Calculated properties

When VO2 (monoclinic, P21/c) is measured, the density is 4.65 g/cm³ (X-ray density).
Q: What does r2SCAN+U give for orthorhombic vanadium(IV) oxide (space group Cmcm, no. 63)?
A: The theoretical density is 3.86 g/cm³.

Task: estimate the r2SCAN+rVV10 result for monoclinic Re<sub>2</sub>PCl<sub>13</sub> (space group P2<sub>1</sub>/m, no. 11).
Answer: theoretical density 3.49 g/cm³, ΔE vs. competing phases -8 meV atom⁻¹ and energy of cohesion 3.20 eV/atom

Task: estimate the r2SCAN+rVV10 result for monoclinic Ba<sub>2</sub>Zr<sub>3</sub>S<sub>8</sub> (space group C2/m, no. 12).
Answer: mean atomic volume 27.4 Å³/atom

Task: estimate the r²SCAN result for rhombohedral calcium metastannate (space group R3c, no. 161).
Answer: formation energy per atom -2.47 eV/atom

Q: What does r2SCAN+rVV10 give for triclinic RhNb<sub>2</sub>O<sub>7</sub> (space group P1, no. 1)?
A: The mean atomic volume is 11.5 Å³/atom.

Q: What does r²SCAN give for the (211) surface of Nb3In (space group Pm-3n)?
A: The surface energy per unit area is 1.92 J m⁻².

Q: What does r²SCAN give for the (10-13) surface of Mn3Ir (space group P63/mmc)?
A: The E<sub>vac</sub> − E<sub>F</sub> is 4.21 eV.

Q: What does r²SCAN give for orthorhombic SrCrCoPdP<sub>3</sub> (space group Pbcm, no. 57) (remark: the magnetic order is undecided)?
A: The maximum on-site magnetic moment is 2.24 Bohr magnetons, the spontaneous magnetization is 0.27 T, the absolute spin polarisation at the Fermi level is 16 % and the ferromagnetic stabilization energy relative to the lowest competing magnetic order is 1 meV per magnetic atom.

Task: estimate the r2SCAN+rVV10 result for orthorhombic BaMgTe<sub>2</sub> (space group Pnma, no. 62).
Answer: bulk modulus 34 GPa

Q: What does r2SCAN+rVV10 give for rhombohedral MgSiO<sub>2</sub>(TeO<sub>3</sub>) (space group R-3, no. 148)?
A: The theoretical density is 3.82 g/cm³, the ΔE vs. competing phases is 43 meV atom⁻¹ and the energy of cohesion is 5.26 eV/atom.

When Sb2Te3 (R-3m) is measured, the volume is 31.24 Å³/atom (diffraction).
Task: estimate the PBEsol result for Sb2Te3 (space group R-3m).
Answer: mean atomic volume 31.5 Å³/atom

Task: estimate the r2SCAN+rVV10 result for tetragonal LaGeO2(PO4) (space group P-42_1m).
Answer: formation energy per atom -2.63 eV/atom

Task: estimate the r2SCAN+rVV10 result for triclinic ScWP<sub>2</sub> (space group P1, no. 1).
Answer: formation energy per atom -0.99 eV/atom

Task: estimate the HSE06 result for triclinic Li<sub>3</sub>Mg(CO<sub>3</sub>)(PO<sub>4</sub>) (space group P-1, no. 2).
Answer: magnetic moment per atom 0.00 μ_B/atom

Task: estimate the r²SCAN result for orthorhombic In<sub>2</sub>Ta<sub>2</sub>O<sub>5</sub> (space group Cmcm, no. 63).
Answer: formation energy per atom -2.28 eV/atom

Task: estimate the r2SCAN+U+rVV10 result for Sn3O4 (space group P21/c).
Answer: formation energy per atom -1.68 eV/atom